Calculated properties

Formula  Symmetry  System  Functional  Remark  Result  expt.
ordered Mg0.2Cd0.8Te  I-4m2  -3% biaxial strain in the (001) plane  r²SCANh  -  calculated energy gap 1.95 eV  -
MgAgInSn  Cm  -  MACE-MPA-0 (machine-learned potential)  -  ΔE_f -0.06 eV per atom  -
Pd2InF8  C2/m  -  DFT-r2SCAN  -  average DOS within approximately ±0.4 eV of the Fermi level 0.224 states/eV per atom  -
Mo2SSe2Te  R3m  -2.4% biaxial strain in the (0001) plane  rVV10  -  lowest zone-center optical phonon frequency (negative if imaginary) 25.10 1/cm  -
Ta2NbIr  P42/mmc  -  MS-PBEl  -  average DOS within approximately ±0.2 eV of the Fermi level 0.472 states/eV per atom  -
MgTiIrZn  F-43m  -  DFT-PBEsol  -  cell volume per atom 14.9 Å3/atom  -
TaNbCu2Si4  P4mm  -  DFT-r2SCAN  -  cell volume per atom 13.9 Å3/atom  -
BaCuIn  P-6m2  -  SG4  -  average DOS within approximately ±0.2 eV of the Fermi level 0.695 states/eV per atom; avg. Fermi velocity v_F 5.105 10⁵ m/s; intraband plasma frequency ω_p (isotropic average) 4.640 eV; ω_p (basal plane) 4.782 eV; intraband plasma frequency ω_p (E ∥ c) 4.342 eV; direction-averaged resistivity scaling figure of merit (ρ_0λ) 14.72 10⁻¹⁶ Ω m²  -
ordered In0.5Ga0.5S  Ima2  -  DD-r²SCANH  -  calculated energy gap 1.58 eV  -
D023 Pd3In  -  +2% uniaxial strain along [001], other dimensions held  MGGAC  -  average DOS within approximately ±0.2 eV of the Fermi level 0.294 states/eV per atom  -
Fe6Co4NiPt  C2/m  -  rVV10  -  average DOS within approximately ±0.4 eV of the Fermi level 1.019 states/eV per atom; spin polarisation in the vicinity of the Fermi level -57.19 %; largest on-site spin moment 2.665 μB  -
MgVO3  Cmcm  +0.8% biaxial strain in the (100) plane  PET-OMat-S (machine-learned potential)  without LO-TO splitting  maximum zone-center phonon frequency (no LO-TO splitting) 937 1/cm  -
TaNb3C2As2  P3m1  -  DFT (LDA)  -  average DOS within approximately ±0.2 eV of the Fermi level 0.349 states/eV per atom  -
HfO2 (hafnium(IV) oxide)  P42/nmc  -  DFT-PBEsol  -  cell volume per atom 10.9 Å3/atom  HfO2 (P21/c): volume = 11.53 Å³/atom (diffraction)
InP (indium monophosphide)  I4/m  -  DFT-PBEsol  -  unit-cell parameter a 10.21 angstrom; cell parameter along the c axis 3.254 angstrom; D_calc 5.707 g cm⁻³; mean distance to the closest neighbouring atom 2.569 angstrom; d_min(In–first shell) 2.887 angstrom; distance from In to its farthest first-shell neighbor 3.254 angstrom  InP (cubic -43m, F-43m): density = 4787 kg/m³
Sr2AuSb  Amm2  -  DFT (LDA)  without LO-TO splitting  maximum zone-center phonon frequency (no LO-TO splitting) 153 1/cm  -